## HfO8Zr3 (I-42m, #121)
the RPA on formation and cohesion (on r²SCAN's orbitals) results
cohesive energy by the RPA: 7.33 eV per atom

## Ag2F7Sn (C2/c, #15)
the RPA on formation and cohesion (on r²SCAN's orbitals) results
cohesive energy by the RPA: 3.22 eV per atom

## Ba2YTaO6 (I4/m)
the RPA on formation and cohesion (on r²SCAN's orbitals) results
cohesive energy by the RPA: 6.56 eV per atom
formation energy by the RPA: -3.49 eV per atom

## Ni3P (I-4)
the RPA on formation and cohesion (on r²SCAN's orbitals) results
cohesive energy by the RPA: 4.39 eV per atom
formation energy by the RPA: -0.36 eV per atom
experiment: formation enthalpy = -210 kJ/mol (298 K, thermochemical tables)

## B3Li5Na4O9 (C2/c, #15)
the RPA on formation and cohesion (on r²SCAN's orbitals) results
cohesive energy by the RPA: 4.75 eV per atom
formation energy by the RPA: -2.369 eV per atom

## AlNaSe2 (I4/mcm, #140)
the RPA on formation and cohesion (on r²SCAN's orbitals) results
cohesive energy by the RPA: 3.51 eV per atom
formation energy by the RPA: -1.27 eV per atom

## BaPd5 (P6/mmm, #191)
the RPA on formation and cohesion (on r²SCAN's orbitals) results
cohesive energy by the RPA: 3.62 eV per atom
formation energy by the RPA: -0.342 eV per atom

## stannite BeCu2S4Sn
the RPA on formation and cohesion (on r²SCAN's orbitals) results
cohesive energy by the RPA: 3.65 eV per atom